We ran rVV10 on ZrSn2S3Se3 (space group P3m1) (-1% biaxial strain parallel to (0001)) (remark: without LO-TO splitting) and found that its highest zone-center phonon is 309 cm-1.
When AlP (space group I4mm) is calculated with PBEsol, the elastic constant C13 is 51.46 GPa, the elastic constant C33 is 91.40 GPa, the elastic constant C44 is 44.51 GPa, the Poisson's ratio (Hill average) is 0.299, the longitudinal speed of sound in a polycrystal is 7.132 km/s and the transverse speed of sound in a polycrystal is 3.817 km/s.
We ran PET-MAD-S 1.6+D3(BJ) (machine-learned potential) on ordered Fr3OI0.5Br0.5 (space group P-6m2) and found that its transverse speed of sound in a polycrystal is 0.751 km/s and its elastic Debye temperature is 72.49 K.
When TaAu3 (space group Pmmn) is calculated with r2SCAN, the formation energy is 0.0 eV/atom.
When Mg4RhPd2Au (space group R-3m) (-1% strain applied along the [0001] axis) is calculated with r2SCAN (remark: without LO-TO splitting), the highest zone-center phonon is 307 cm-1.
When Hg4S3Te (space group Cm) is calculated with r2SCAN, the volume is 28 Å³/atom.
We ran HSE06 on FeWB4 (space group Immm) (remark: doubtful) and found that its volume is 9 Å³/atom.
We ran PBEsol on ZnO (space group F-43m) (+3.38% shear strain between [001] and [110]) and found that its energy relative to the unstrained cell is 2.692 meV/atom and its shear stress is 2.159 GPa.
When Zr3AlCN (space group P-3m1) is calculated with PET-OMAD-S (machine-learned potential), the lowest optical phonon at the zone centre (negative if imaginary) is 54.07 cm⁻¹.
In experiments on BiNbO4 (P-1), the optical gap is 3.36 eV (at an unstated temperature, by diffuse reflectance, on a polycrystal). When BiNbO4 (space group I41/a) is calculated with HISS, the calculated smallest direct gap is 4.932 eV.
When ordered Ta1.5Nb2.5Pt (space group Amm2) is calculated with LDA, the density of states within about 0.4 eV of the Fermi level is 1.043 states/eV per atom.
We ran PET-MAD-S 1.6 (machine-learned potential) on Cd2PtAg (space group P4/mmm) and found that its lowest optical phonon at the zone centre (negative if imaginary) is 65.49 cm⁻¹.
When Sn2NbTe6 (space group C2/m) is calculated with optPBE-vdW, the volume is 32 Å³/atom.
Experiment gives unstrained Sb2Se3 (Pnma) a band gap of 1.2 eV (300 K). When orthorhombic Sb2Se3 (-1% biaxial strain parallel to (100)) is calculated with r2SCAN+D3(BJ), the calculated band gap is 1.1 eV.
We ran PBEsol on YIn2ScO6 (space group P1) and found that its electron effective mass is 0.35 m_e.
We ran PBEsol on RbNbSe3 (space group Cmc21) (on the lattice of RbNbS3) and found that its density of states within about 0.2 eV of the Fermi level is 0.233 states/eV per atom.
When WRuCu2 (space group Amm2) is calculated with rev-vdW-DF2, the volume is 13 Å³/atom.
When CdHgZnTe3 (space group Cm) is calculated with PBEsol (remark: without LO-TO splitting), the highest zone-center phonon is 176 cm-1.
We ran PBEsol on Cd3HgZn2Te6 (space group Cm) and found that its formation energy is -0.3 eV/atom.
We ran r2SCAN on CaPdCu2 (space group R3m) and found that its density of states within about 0.2 eV of the Fermi level is 0.354 states/eV per atom and its mean Fermi velocity is 7.401 10⁵ m/s.
We ran PBEsol on TiAu2Al (space group P6_3/mmc) and found that its density of states within about 0.2 eV of the Fermi level is 0.624 states/eV per atom, its shear modulus (Hill average) is 55.48 GPa, its Young's modulus (Hill average) is 148.5 GPa, its elastic constant C11 is 232.8 GPa, its elastic constant C12 is 126.1 GPa and its elastic constant C13 is 98.91 GPa.
We ran CAM-B3LYP+SOC on ordered Al1.5Ga0.5SbBi (space group Fmm2) (-3% strain applied along the [010] axis) and found that its volume is 30 Å³/atom.
We ran PBEsol on Cd2Ag3 (space group Immm) (remark: without LO-TO splitting) and found that its highest zone-center phonon is 151 cm-1.
We ran optB88-vdW on SrYZn2Si2 (space group P-3m1) and found that its density of states within about 0.2 eV of the Fermi level is 0.459 states/eV per atom.
We ran PET-OMAD-S (machine-learned potential) on AlB2-type NbB2 (space group P6/mmm) and found that its volume is 9 Å³/atom.
When La7In (space group Fm-3m) is calculated with AM05, the density of states within about 0.2 eV of the Fermi level is 1.268 states/eV per atom.
When BaLa2Se3 (space group P-3m1) is calculated with r2SCAN+SOC, the volume is 31 Å³/atom.
When ordered MgAs0.5P3.5 (space group P1) ((001) biaxial strain, ε_∥ = +2%, ε_⊥ = 0) is calculated with PBEsol0+SOC, the calculated band gap is 1.7 eV.
We ran HSE06 on YFeSi (space group P4/nmm) and found that its volume is 17 Å³/atom.
When ordered In0.5Al0.25Ga0.25S (space group Cm) is calculated with PBEsol+D3(BJ) (remark: doubtful: it includes the strain energy of another functional's geometry), the energy of mixing from InAlS2 and InGaS2 in the Ima2 structure is 1.766 meV/atom.
We ran BEEF-vdW on ScNb2B6 (space group P6/mmm) and found that its formation energy is -0.9 eV/atom.
When NaScS2 (space group P-3m1) is calculated with WC+SOC, the hole mass (harmonic mean over directions) is 0.494 m_e.